Calculations on ordered Ga2Te2.5S0.5 [Cm, monoclinic] with WC yield a conduction-band effective mass of 0.32 m_0. When PbS (Fm-3m) at ambient pressure is measured, the highest zone-centre phonon is 65 cm⁻¹ (at 300 K). Calculations on PbS (lead sulfide) [P2_1/m, monoclinic] (at 1.5 gigapascals) with HSE06 (remark: without LO-TO splitting) yield a highest phonon wavenumber at q = 0 (without LO–TO splitting) of 268 cm⁻¹. With r²SCAN, we obtain for TiV2Mo [Fm-3m] (remark: without LO-TO splitting) a highest phonon wavenumber at q = 0 (without LO–TO splitting) of 260 cm⁻¹. Calculations on AgNa2BiBr6 [R3, rhombohedral] with GGA-PBEsol yield a hole eff. mass (directional harmonic avg.) of 0.715 m_0, a G_Hill of 6.56 GPa, a polycrystalline Young's modulus (Hill) of 18.08 GPa, a C11 of 32.74 GPa and a C12 of 20.32 GPa. With SevenNet-l3i5 (machine-learned potential), we obtain for La3CoSn [Pm-3m] (+0.8% biaxial strain in the (111) plane) a wavenumber of the lowest-lying optical phonon at the Brillouin zone centre (negative if imaginary) of 37.13 cm⁻¹. Calculations on Co2NiAl [P4/mmm, tetragonal] (at 3 gigapascals) with HSE06 yield a magnetization M of 0.84 Bohr magnetons per atom. With PET-MAD-S 1.6 (machine-learned potential), we obtain for Pb4C3Ge [I-42m, tetragonal] (remark: without LO-TO splitting) a highest phonon wavenumber at q = 0 (without LO–TO splitting) of 458 cm⁻¹. With HSE06, we obtain for CaMg2Hg2 [I4/mmm, tetragonal] (in the CaMg2Au2 lattice) (remark: without LO-TO splitting) a highest phonon wavenumber at q = 0 (without LO–TO splitting) of 299 cm⁻¹.